DFT results

1. Ag4Cu3Al (I4/mmm), +3.6% uniaxial strain along [001]: EAM (force field) cell volume per atom 15.5 Å³ per atom
2. monoclinic C₃H₆CrN₂O₆ (P2₁/m): rVV10 cell volume per atom 10.2 Å³ per atom
3. hexagonal Ni₆ZnIn (P6̄m2), in the ferromagnetic phase: GGA-PBEsol cell volume per atom 11.8 Å³ per atom
4. trigonal Ta₃Co₃Cu₄ (P3m1): EAM (force field) cell volume per atom 13.3 Å³ per atom
5. BaCu2O2 (I41/amd), +2% uniaxial strain along [001]: SevenNet-l3i5 (machine-learned potential) cell volume per atom 17.1 Å³ per atom; vs experiment: unstrained BaCu2O2 (I41/amd): volume = 16.48 Å³/atom (diffraction)
6. C4Cl3CoO4Ge (R3), at 0.5 GPa: optB88-vdW cell volume per atom 18.0 Å³ per atom
7. trigonal Ir₃AgCu₂ (P3m1), under biaxial strain of +1% in the (101̄0) plane: r²SCAN cell volume per atom 14.2 Å³ per atom
8. Ti10B5CSi4 (Pm), +0.5% uniaxial strain along [100]: r²SCAN cell volume per atom 13.3 Å³ per atom